Relaxed structures from a DFT study of Si on O's site in YOF (R-3m)

They can include metastable forms and reference structures, such as a clean host or a free molecule. Learned potentials proposed many of the starting structures, and made any amorphous part.

A periodic cell (F22O21SiY22), relaxed in r2SCAN with forces of up to 0.53 eV/Å left:
66
Lattice="7.5924 -6.5752 0 -7.5924 -2.1917 6.2998 -1.8981 -7.6711 -6.2998" pbc="T T T"
Y 1.835 -9.787 -4.576
Y 3.659 -12.959 -4.472
O -0.049 -11.043 -4.095
O 3.76 -10.809 -3.96
Si -1.933 -8.1 -3.935
O 1.943 -7.59 -3.94
O -1.92 -9.53 -2.613
O -0.001 -13.108 -2.297
O -5.667 -9.798 -2.286
O 1.782 -9.815 -2.346
O 5.72 -9.843 -2.293
O 0.039 -6.46 -2.194
O -3.908 -6.421 -2.18
Y -0.044 -10.879 -1.826
Y 0.045 -4.332 -1.816
Y -3.828 -10.921 -1.718
Y 3.736 -10.843 -1.7
Y 5.698 -7.66 -1.732
Y -5.707 -7.614 -1.727
Y 1.867 -7.625 -1.712
Y -1.919 -7.415 -1.488
F -1.908 -11.841 -0.778
F 1.799 -11.935 -0.677
F -3.686 -8.767 -0.674
F 3.573 -8.775 -0.729
F -0.103 -8.743 -0.672
F -7.591 -8.622 -0.669
F 2.012 -5.468 -0.664
F 0.23 -2.287 -0.69
F -2.002 -5.371 -0.615
F -7.13 -10.753 0.444
F -1.983 -1.86 0.365
F -0.01 -4.739 0.545
F -5.585 -7.628 0.627
F -1.96 -14.19 0.715
F -3.841 -10.929 0.678
F -0.019 -10.911 0.697
F 1.846 -7.674 0.702
F -3.823 -4.373 0.712
F 3.793 -4.279 0.689
F -1.88 -7.661 0.804
Y -0.141 -2.722 1.477
Y -1.897 -12.021 1.742
Y 3.827 -8.776 1.74
Y -7.443 -8.7 1.729
Y 1.902 -5.562 1.738
Y -5.669 -5.437 1.702
Y -3.777 -8.782 1.773
Y 0.028 -8.798 1.771
Y -1.929 -5.602 1.852
O 3.803 -6.569 2.248
O -7.563 -6.522 2.241
O -1.89 -9.859 2.29
O 1.928 -9.839 2.288
O -3.807 -6.601 2.318
O 0.019 -6.623 2.367
O -1.962 -3.482 2.402
O -3.757 -8.775 4.025
O -5.643 -5.476 3.961
O 0.019 -8.797 4.055
O -1.852 -5.582 4.097
Y -3.784 -6.597 4.598
Y 0.034 -6.601 4.616
Y -5.637 -3.284 4.553
F -3.697 -4.419 5.477
F -1.931 -7.827 5.778

A periodic cell (F22O21SiY22, charge +2), relaxed in r2SCAN with forces of up to 0.43 eV/Å left:
66
Lattice="7.5924 -6.5752 0 -7.5924 -2.1917 6.2998 -1.8981 -7.6711 -6.2998" pbc="T T T"
F -0.205 -8.675 -5.403
Y 3.367 -13.321 -5.008
Y 1.881 -9.847 -4.57
O 1.926 -7.684 -4.062
O 3.916 -11.322 -4.034
O 0.022 -11 -4.016
Si -2.502 -5.901 -3.363
O -1.863 -9.722 -2.429
O 0.016 -13.165 -2.293
O -5.666 -9.858 -2.29
O 2.005 -9.883 -2.339
O 5.665 -9.753 -2.309
O 0.047 -6.747 -2.307
O -3.708 -6.639 -2.275
Y 0.052 -10.978 -1.769
Y 5.736 -7.658 -1.805
Y -0.105 -4.467 -1.803
Y -3.787 -10.942 -1.739
Y -5.705 -7.695 -1.732
Y 1.951 -7.689 -1.74
Y 3.842 -10.875 -1.567
Y -1.772 -7.766 -1.477
F -1.863 -11.879 -0.777
F 1.942 -12.056 -0.731
F -7.519 -8.822 -0.684
F 1.854 -5.523 -0.716
F 0.017 -2.233 -0.7
F -5.779 -11.95 -0.616
F 0.045 -8.873 -0.65
F -3.737 -8.837 -0.623
F 3.86 -8.733 -0.608
F -1.884 -5.48 -0.524
F -1.73 -14.081 0.504
F 3.68 -4.315 0.576
F 0.053 -10.999 0.692
F -5.665 -7.668 0.652
F -1.847 -7.7 0.738
F 1.874 -7.71 0.668
F 5.825 -7.687 0.727
F -3.81 -4.372 0.714
F 0.005 -4.402 0.694
F -3.767 -11.131 0.781
Y -1.8 -12.022 1.688
Y -3.778 -8.796 1.742
Y -7.497 -8.697 1.688
Y -5.672 -5.478 1.735
Y 1.806 -5.515 1.711
Y 0.003 -2.358 1.666
Y 0.051 -8.779 1.764
Y 3.768 -8.834 1.779
Y -1.911 -5.502 1.798
O -1.855 -9.852 2.25
O 1.914 -9.879 2.329
O -7.509 -6.559 2.276
O -3.792 -6.6 2.266
O -0.02 -6.577 2.297
O 3.68 -6.633 2.265
O -1.896 -3.323 2.303
O -3.79 -8.778 3.998
O 0.031 -8.751 4.017
O -5.717 -5.49 3.997
O -1.93 -5.458 4.065
Y -3.871 -6.558 4.494
Y 0.02 -6.552 4.55
Y -5.705 -3.307 4.579
F -1.916 -7.673 5.48

A periodic cell (F44O43SiY44, charge +2), relaxed in r2SCAN:
132
Lattice="-1.8981 -1.0959 12.5995 -11.3886 2.1917 -6.2998 3.7962 -10.9587 -6.2998" pbc="T T T"
Si -8.25 -6.978 -9.654
O -5.668 -7.796 -8.591
O -7.659 -4.236 -8.565
Y -5.797 -5.505 -8.066
Y -3.765 -8.767 -8.044
Y -7.489 -8.822 -7.761
F -1.906 -9.87 -6.995
F -3.83 -6.585 -7.007
F -9.546 -3.236 -6.934
F -7.587 -6.576 -6.83
F -0.144 -8.664 -5.715
F -3.82 -8.761 -5.61
F -5.694 -5.461 -5.603
F -1.904 -5.494 -5.621
F -9.497 -5.434 -5.58
F -7.601 -2.176 -5.609
F -7.575 -8.788 -5.54
F -9.775 1.248 -5.394
Y 1.435 -10.02 -5.054
Y -2.025 -9.844 -4.56
Y -3.824 -6.553 -4.578
Y -0.058 -6.542 -4.596
Y -5.702 -3.272 -4.571
Y -7.603 0.015 -4.55
Y -5.706 -9.867 -4.509
Y -7.57 -6.541 -4.505
Y -9.481 -3.281 -4.532
O 1.989 -8.024 -4.054
O -5.697 -7.662 -3.987
O -1.914 -7.652 -4.004
O -7.59 -4.363 -3.981
O -3.803 -4.37 -4.02
O -9.508 -1.1 -4.018
O -5.72 -1.075 -4.017
O 0.072 -6.585 -2.356
O -11.387 0.128 -2.372
O -5.698 -9.859 -2.275
O -1.912 -9.847 -2.284
O -7.589 -6.554 -2.256
O -3.792 -6.558 -2.294
O -9.497 -3.255 -2.289
O -5.683 -3.262 -2.278
O -1.905 -3.287 -2.323
O -7.618 0.008 -2.295
O -3.817 0.01 -2.323
O 1.949 -9.846 -2.24
Y -9.477 -7.635 -1.768
Y -0.012 -4.369 -1.773
Y -1.915 -1.127 -1.824
Y -5.686 -7.653 -1.724
Y -1.898 -7.652 -1.747
Y -7.59 -4.354 -1.712
Y -3.803 -4.378 -1.745
Y -9.483 -1.093 -1.732
Y -5.704 -1.084 -1.739
Y 1.904 -7.545 -1.551
F -7.55 -8.803 -0.691
F -3.797 -8.74 -0.686
F 0.024 -8.746 -0.701
F -5.69 -5.455 -0.681
F -1.865 -5.478 -0.719
F -9.513 -5.395 -0.702
F -7.621 -2.176 -0.689
F -0.001 -2.209 -0.702
F -3.755 -2.137 -0.654
F -9.485 1.056 -0.619
F -9.371 -7.576 0.535
F 0.001 -10.945 0.664
F -1.885 -7.652 0.667
F -5.704 -7.636 0.686
F -7.596 -4.362 0.696
F -3.793 -4.366 0.675
F -0.033 -4.382 0.698
F -9.515 -1.086 0.696
F -5.74 -1.104 0.673
F -1.799 -1.102 0.702
Y 0.001 -8.754 1.727
Y -7.523 -8.662 1.714
Y -3.802 -8.743 1.696
Y -1.911 -5.498 1.738
Y -9.428 -5.421 1.724
Y -5.673 -5.446 1.745
Y -3.862 -2.256 1.748
Y -0.022 -2.345 1.693
Y -11.397 -2.175 1.732
Y -7.618 -2.168 1.741
O -5.684 -9.838 2.248
O -1.912 -9.846 2.241
O 1.907 -9.84 2.269
O -3.801 -6.563 2.282
O -0.006 -6.563 2.299
O -7.534 -6.507 2.288
O -9.492 -3.254 2.273
O -5.722 -3.274 2.315
O -1.929 -3.296 2.295
O -11.411 0.007 2.312
O -7.621 0.008 2.315
O -3.923 -0.037 2.265
O -0.01 -8.75 3.988
O -3.806 -8.748 3.975
O -5.717 -5.473 4.023
O -1.917 -5.454 4.004
O -11.414 -2.178 3.992
O -7.621 -2.153 4.043
O -3.805 -2.177 4.017
Y -1.939 -9.822 4.456
Y -3.829 -6.558 4.556
Y -0.013 -6.559 4.556
Y -5.735 -3.299 4.589
Y -1.926 -3.278 4.562
Y -9.509 -3.216 4.588
Y -11.422 0.027 4.559
Y -7.609 0.02 4.599
Y -3.835 -0.005 4.576
F -0.047 -10.955 5.442
F -1.896 -7.632 5.585
F -7.615 -4.384 5.613
F -3.804 -4.371 5.611
F -0.014 -4.362 5.602
F -5.685 -1.076 5.605
F -1.876 -1.068 5.624
F -9.626 -1.015 5.698
F -5.715 -3.271 6.978
F -1.901 -3.266 6.972
F -7.603 -0.004 6.965
F -0.011 -6.678 7.084
Y -3.816 -4.382 7.999
Y -5.722 -1.091 8.009
Y -1.922 -1.085 8.043
O -1.923 -5.482 8.559
O -3.813 -2.189 8.559
O -1.923 -1.082 10.302

A periodic cell (F22O21SiY22, charge +4), relaxed in r2SCAN with forces of up to 0.15 eV/Å left:
66
Lattice="7.5924 -6.5752 0 -7.5924 -2.1917 6.2998 -1.8981 -7.6711 -6.2998" pbc="T T T"
F -0.483 -8.555 -5.519
Y 3.536 -13.228 -5.01
Y 1.939 -9.866 -4.579
O 3.873 -11.168 -4.152
O 0.073 -10.962 -4.06
O 1.859 -7.718 -4.073
Si 5.047 -12.032 -3.21
O -1.87 -9.681 -2.465
O 5.51 -10.596 -2.445
O 0.037 -13.132 -2.339
O 1.967 -9.858 -2.281
O -5.675 -9.841 -2.276
O -0.025 -6.673 -2.345
O -3.628 -6.325 -2.227
Y -3.803 -10.927 -1.757
Y 0.009 -10.934 -1.822
Y 1.89 -7.658 -1.767
Y 5.728 -7.627 -1.785
Y -5.707 -7.668 -1.714
Y 0.083 -4.494 -1.706
Y -1.795 -7.73 -1.447
Y 3.576 -10.833 -1.279
F -1.849 -11.912 -0.822
F -0.236 -2.384 -0.85
F 0.045 -8.79 -0.664
F -7.501 -8.748 -0.732
F -3.777 -8.702 -0.717
F 1.886 -5.561 -0.723
F 1.867 -12.091 -0.642
F -5.801 -11.943 -0.583
F 4.078 -8.769 -0.59
F -1.816 -5.6 -0.465
F -1.846 -14.234 0.452
F 0.06 -10.938 0.637
F 3.738 -4.385 0.569
F -3.744 -10.997 0.676
F -5.673 -7.678 0.705
F 1.996 -7.747 0.664
F 0.077 -4.438 0.69
F -1.877 -7.85 0.804
F -1.586 -1.014 0.801
F -3.823 -4.389 0.868
Y -1.774 -11.997 1.454
Y 0.007 -2.425 1.641
Y -3.813 -8.817 1.743
Y -7.537 -8.67 1.659
Y 1.898 -5.529 1.708
Y 0.067 -8.806 1.767
Y 3.797 -8.791 1.828
Y -5.69 -5.492 1.805
Y -1.893 -5.54 1.813
O -3.794 -6.623 2.291
O 0.03 -6.607 2.258
O 3.856 -6.564 2.294
O -7.582 -6.536 2.276
O -1.889 -3.337 2.292
O -1.849 -10.032 2.364
O 1.918 -9.874 2.359
O -3.808 -8.827 3.974
O 0.012 -8.766 4.027
O -5.699 -5.497 4.05
O -1.91 -5.461 4.071
Y -3.822 -6.577 4.505
Y 0.047 -6.562 4.497
Y -5.702 -3.277 4.599
F -1.948 -7.73 5.432

A periodic cell (F22O21SiY22, charge +2), relaxed in HSE06 with forces of up to 0.13 eV/Å left:
66
Lattice="7.5924 -6.5752 0 -7.5924 -2.1917 6.2998 -1.8981 -7.6711 -6.2998" pbc="T T T"
F -0.219 -8.666 -5.387
Y 3.362 -13.317 -5.021
Y 1.867 -9.834 -4.566
O 1.928 -7.678 -4.06
O 3.919 -11.34 -4.027
O 0.02 -10.999 -4.01
Si -2.501 -5.904 -3.355
O -1.861 -9.715 -2.434
O 0.014 -13.168 -2.297
O -5.666 -9.856 -2.299
O 2.008 -9.883 -2.349
O 5.662 -9.756 -2.317
O 0.05 -6.747 -2.313
O -3.698 -6.631 -2.273
Y 0.052 -10.98 -1.776
Y 1.952 -7.686 -1.751
Y 5.735 -7.663 -1.817
Y -0.108 -4.467 -1.811
Y -3.788 -10.943 -1.747
Y -5.707 -7.696 -1.742
Y 3.847 -10.87 -1.568
Y -1.759 -7.766 -1.474
F -1.864 -11.877 -0.785
F 1.945 -12.054 -0.741
F 0.048 -8.876 -0.656
F -7.514 -8.826 -0.691
F 1.854 -5.523 -0.717
F 0.017 -2.231 -0.703
F -5.783 -11.946 -0.62
F -3.73 -8.84 -0.63
F 3.856 -8.733 -0.613
F -1.88 -5.48 -0.522
F -1.729 -14.087 0.508
F 3.68 -4.312 0.583
F 0.051 -11.002 0.698
F -5.664 -7.666 0.653
F -1.845 -7.701 0.739
F 1.87 -7.707 0.675
F 5.823 -7.68 0.734
F -3.812 -4.371 0.718
F 0.008 -4.399 0.708
F -3.768 -11.143 0.795
Y -1.796 -12.03 1.697
Y -3.774 -8.795 1.746
Y -7.492 -8.69 1.697
Y -5.675 -5.476 1.744
Y 1.802 -5.516 1.724
Y 0 -2.362 1.675
Y 0.047 -8.779 1.77
Y 3.765 -8.837 1.785
Y -1.912 -5.502 1.803
O -1.854 -9.858 2.252
O 1.912 -9.876 2.33
O -7.506 -6.562 2.282
O -3.793 -6.598 2.274
O -0.021 -6.575 2.309
O 3.689 -6.628 2.26
O -1.896 -3.323 2.308
O -3.789 -8.779 3.988
O 0.029 -8.752 4.01
O -5.712 -5.493 3.993
O -1.932 -5.458 4.056
Y -3.87 -6.561 4.487
Y 0.018 -6.556 4.55
Y -5.707 -3.309 4.567
F -1.921 -7.678 5.478

A periodic cell (F22O21SiY22, charge +2), relaxed in DD-RSH-CAM with forces of up to 0.10 eV/Å left:
66
Lattice="7.5924 -6.5752 0 -7.5924 -2.1917 6.2998 -1.8981 -7.6711 -6.2998" pbc="T T T"
F -0.217 -8.665 -5.36
Y 3.352 -13.323 -5.056
Y 1.845 -9.82 -4.573
O 3.93 -11.383 -4.017
O 0.017 -11 -4.007
Si -2.544 -5.931 -3.332
O 2.008 -9.879 -2.36
O -1.86 -9.718 -2.436
O 0.016 -13.171 -2.3
O -5.66 -9.847 -2.306
O 5.657 -9.762 -2.314
O 0.061 -6.747 -2.301
O -3.69 -6.612 -2.215
Y 0.047 -10.98 -1.776
Y -3.786 -10.942 -1.752
Y 1.956 -7.684 -1.751
Y -0.106 -4.473 -1.811
Y -5.713 -7.695 -1.735
Y 3.835 -10.865 -1.552
Y -1.751 -7.774 -1.468
F -1.867 -11.867 -0.796
F 1.934 -12.043 -0.742
F 0.043 -8.884 -0.654
F -7.507 -8.835 -0.689
F 1.866 -5.523 -0.72
F 0.028 -2.227 -0.704
F -5.791 -11.924 -0.617
F -3.72 -8.861 -0.617
F 3.84 -8.742 -0.616
F -1.865 -5.468 -0.508
F -1.704 -14.063 0.491
F 3.688 -4.299 0.568
F 0.044 -11.012 0.707
F -5.672 -7.665 0.65
F -1.841 -7.704 0.737
F 1.863 -7.703 0.679
F 5.804 -7.692 0.708
F -3.816 -4.364 0.719
F 0.017 -4.392 0.721
F -3.772 -11.172 0.82
Y -1.796 -12.041 1.699
Y -3.774 -8.796 1.744
Y -7.495 -8.684 1.701
Y -5.675 -5.474 1.743
Y 1.802 -5.512 1.719
Y -0.003 -2.359 1.671
Y 0.046 -8.781 1.766
Y 3.765 -8.831 1.783
Y -1.908 -5.499 1.8
O -5.666 -9.861 2.238
O -1.854 -9.861 2.251
O 1.914 -9.873 2.327
O -7.5 -6.56 2.293
O -3.79 -6.598 2.268
O -0.02 -6.574 2.305
O 3.694 -6.62 2.259
O -1.898 -3.321 2.307
O -3.786 -8.782 3.984
O 0.031 -8.752 4.003
O -5.703 -5.486 3.986
O -1.932 -5.456 4.054
Y -1.853 -9.859 4.472
Y -3.87 -6.558 4.477
Y 0.021 -6.554 4.542
Y -5.704 -3.305 4.558
F -1.918 -7.68 5.456
